First-principles data

orthorhombic NbAuK2O4 (space group Amm2, orthorhombic)
functional: r2SCAN meta-GGA
maximum electromechanical coupling coefficient k_t²: 46.6 %
piezoelectric coefficient e33 along the direction of its maximum: 5.05 C m⁻²
highest e31,f of a substrate-clamped film: 8.26 C m⁻²
largest ratio of the squared effective piezoelectric coefficient e31,f to the absolute permittivity: 66.0 GPa
hydrostatic piezoelectric coefficient dh: 29.3 pC/N
minimum principal converse piezoelectric coefficient d with the field along the polar axis: -2.4 pC/N

tetragonal GaGeSbTe4 (space group I-4, tetragonal)
functional: HSE06 hybrid DFT
calculated E_gap: 0.0 eV

tetragonal Sn17Pd17Hf16Li4 (space group I-4, tetragonal)
functional: r2SCAN meta-GGA
formation energy: -0.7 eV/atom

Ti3N2H (space group Immm)
functional: phonons alone in r2SCAN, at 300 K
electron MFP at 300 K from r²SCAN: 4.4 nm

orthorhombic TaCu3Te2Se2 (space group Cmm2, orthorhombic)
functional: HSE06 hybrid DFT
calculated minimum vertical gap between the valence and conduction bands: 2.44 eV

monoclinic MgCu2GeSe4 (space group Pc, monoclinic)
functional: r2SCAN+rVV10
net magnetization: 0.0 μB per atom

tetragonal Mg2ErSr (space group P4/mmm, tetragonal)
functional: PBEsol, at 300 K with vibrations
atomic volume at 300 K with phonon contributions (PBEsol): 30.54 A^3/atom

rhombohedral K2TiO6H6 (space group R-3, rhombohedral)
functional: r2SCAN, of the electrons alone, at long wavelengths
refractive index n: 1.731
birefringence δ: 0.072

epsilon-vanadyl phosphate (space group Cc, monoclinic)
functional: DD-r2SCANH
calculated E_gap: 4.1 eV

elpasolite cesium sodium scandium chloride
functional: r2SCAN+rVV10
ω_max(Γ) without LO-TO splitting: 304 cm^-1
Raman shift of the strongest line from 120 to 400 cm⁻¹: 147 cm^-1
dS/dΩ of the strongest Raman line within 120–400 cm⁻¹: 115.0 10⁻⁹ per cm and steradian
total Raman scattering efficiency in the 120–400 cm⁻¹ range (excluding LO modes): 171.5 10⁻⁹ per cm and steradian
area of the strongest Raman peak at 120–400 cm⁻¹ normalized to the total area above 50 cm⁻¹ (LO phonons omitted): 61 %
experimental value: highest zone-centre phonon 294 cm⁻¹ (Raman spectroscopy)

zinc-blende CdS (space group F-43m)
functional: r2SCAN meta-GGA
CBM effective mass: 0.17 m_0
experimental value: CdS (hexagonal, P63mc): electron mass 0.21 m_e

tetragonal NbGaSr2O6 (space group I4/m, tetragonal), start: r²SCAN
functional: G₀W₀@r2SCAN
lowest direct Eg^QP (G0W0 from r2SCAN): 5.48 eV
Eg,dir − Eg (G0W0 on r2SCAN): 0.02 eV
experimental value: band gap 3.8 eV (powder, diffuse reflectance)